Simulation summary

DFT-PBEsol gives CuAgY2Cl8 (space group P-4) a volume of 26.0 Å^3/atom. MACE-MPA-0 (machine-learned potential) predicts that Ir2RuTiO8 (space group Pmmm) has a formation enthalpy of -1.49 eV atom⁻¹. DFT-PBEsol gives tetragonal NbYO4 a formation enthalpy of -3.30 eV atom⁻¹. DFT-PBE predicts that TaHfGe2Si2 (space group C2) (on the lattice of TiTaGe2Si2) has a N(E) within ~0.2 eV of E_F of 0.249 states/eV per atom. DFT-PBEsol gives SnGeSi (space group Imm2) (remark: doubtful) a N(E) within ~0.2 eV of E_F of 0.072 states/eV per atom. DFT-PBE gives Li4Rh2CdPb (space group R3m) a calculated VBM–CBM gap of 0.00 eV. MACE-MPA-0 (machine-learned potential) predicts that Nb2TiVSi4 (space group Pmm2) (remark: doubtful: it relaxed to a cell whose proportions differ from the given one's by over 8%; without LO-TO splitting) has a highest optical phonon frequency at Γ of 370 cm-1. MACE-MPA-0 (machine-learned potential) gives Pd3Co11 (space group P3m1) (+2.4% biaxial strain in the (0001) plane) an E_strain of 15.99 meV atom⁻¹ and a mean in-plane stress σ_∥ (positive = tensile) of 8.296 GPa. MACE-MPA-0 (machine-learned potential) predicts that L10 FeNi (space group P4/mmm) (+2.4% biaxial strain in the (001) plane) has an E_strain of 10.15 meV atom⁻¹ and a mean in-plane stress σ_∥ (positive = tensile) of 5.424 GPa. HSE06@PBE predicts that WSTe (space group R3m) (-0.5% biaxial strain in the (0001) plane) has a calculated direct band gap of 1.933 eV. AM05 predicts that Cs2SnBr4Cl2 (space group I4/mmm) has a volume of 37.1 Å^3/atom. DFT-PBE predicts that Bi (space group Im-3m) has a N(E) within ~0.2 eV of E_F of 0.662 states/eV per atom and an average Fermi velocity of 13.69 10⁵ m/s. AM05 gives TiSc5N6 (space group P-3m1) a N(E) within ~0.4 eV of E_F of 0.140 states/eV per atom. DFT (LDA) gives Ta3HfC4 (space group Pmmm) (remark: doubtful: the k-mesh, or the interpolation on it, may be too coarse) an electronic density of states at the Fermi level N(E_F) of 0.349 states/eV per atom. DFT-r2SCAN predicts that tetragonal Ta5Si3 (-0.8% biaxial strain in the (001) plane) has an out-of-plane strain ε_⊥ for the (001) orientation of 0.618 %. DFT-PBEsol gives LuF3 (space group P-3m1) (+1.5% shear strain between [1-100] and [11-20]) an average nearest-neighbor distance ⟨d_NN⟩ of 2.200 angstrom, a shortest Lu–neighbor distance in the first coordination shell of 2.135 angstrom and a maximum first-shell Lu–neighbour separation r_max of 2.295 angstrom. GFN1-xTB (tight binding) predicts that an ultrathin sheet of MoWS4 (+2% biaxial strain in its plane) (remark: without LO-TO splitting) has a highest optical phonon frequency at Γ of 420 cm-1. DFT-r2SCAN gives R8 Si (space group R-3) (-1% uniaxial strain along [0001]) (remark: without LO-TO splitting) a highest optical phonon frequency at Γ of 482 cm-1. In experiments on unstrained Si (diamond cubic, Fd-3m), the highest zone-centre phonon is 520 cm⁻¹ (single crystal, micro-Raman). PBEsol+D3(BJ) predicts that AlGa2As3 (space group P3m1) (+3% biaxial strain in the (0001) plane) has a lowest optical phonon frequency at Γ (imaginary shown as negative) of 53.19 cm-1. DFT-PBEsol gives YNa3Cl6 (space group R-3) a formation enthalpy of -2.05 eV atom⁻¹. DFT-PBE gives SnSi7 (space group I-42m) a calculated VBM–CBM gap of 0.47 eV. PET-OMAD-S+D3(BJ) (machine-learned potential) gives chalcopyrite AlAgSe2 (space group I-42d) (-4.5% biaxial strain in the (100) plane, other dimensions held) an E_strain of 44.06 meV atom⁻¹ and a mean in-plane stress σ_∥ (positive = tensile) of -7.451 GPa. DFT-PBEsol predicts that GeSi11 (space group P3m1) has a directionally averaged hole effective mass (harmonic mean) of 0.209 m_0, a G_VRH of 60.81 GPa, a polycrystalline Young's modulus (Hill) of 149.4 GPa, a stiffness matrix element C11 of 180.3 GPa and a stiffness matrix element C12 of 52.12 GPa. GFN1-xTB (tight binding) predicts that α-Si3N4 (-0.75% biaxial strain in the (0001) plane) has a volume of 11.3 Å^3/atom. In the lab, unstrained Si3N4 (P31c) shows a volume of 10.49 Å³/atom (diffraction). DFT (LDA) predicts that CdCo3N (space group Pm-3m) (spins ferromagnetic) has a magnetization M of 0.46 μ_B/atom. DFT-PBE predicts that In2ZnSe4 (space group I-4) has a ρ_calc of 5.102 g/cm³, an average nearest-neighbor distance ⟨d_NN⟩ of 2.543 angstrom, a lattice constant a of 5.812 angstrom, a c lattice constant of 11.77 angstrom and a mean distance d_avg of the 4 nearest atoms from the Zn site of 2.505 angstrom. Measurements on In2ZnSe4 (I-4) find a density of 5.44 g/cm³ (defect chalcopyrite) and a = 5.711, c = 11.42 Å (defect chalcopyrite, 298 K). DFT-PBE gives cubic TiSrO3 a lowest optical phonon frequency at Γ (imaginary shown as negative) of -130.9 cm-1 and a one-third of the trace of the high-frequency dielectric tensor of 6.336. As measured, it has an electronic permittivity of 6.1 (refractive index squared). rev-vdW-DF2 predicts that W4S7Se (space group P3m1) (-3% uniaxial strain along [11-20]) has a lattice constant a of 3.177 angstrom, a c lattice constant of 25.09 angstrom, a ρ_calc of 8.015 g/cm³, an average nearest-neighbor distance ⟨d_NN⟩ of 2.413 angstrom, a shortest S–neighbor distance in the first coordination shell of 2.398 angstrom and a maximum first-shell S–neighbour separation r_max of 2.428 angstrom. EAM (force field) gives Al11Ta2Ti3 (space group P4mm) a volume of 16.9 Å^3/atom. DFT-HSE06 gives CuPt-ordered InGaAs2 (space group R3m) a calculated direct band gap of 0.210 eV. In the lab, Ga0.5In0.5As (alloy, F-43m) shows a band gap of 0.72 eV (polycrystal, 300 K, direct, n = 5e16 to 2.5e18 cm-3, photoconductivity). DFT-PBEsol predicts that GeSi5N8 (space group I-4) (+1% biaxial strain in the (110) plane) has a volume of 10.0 Å^3/atom. DFT-PBE predicts that a sheet of PbO has an E_vac − E_CBM of 1.66 eV.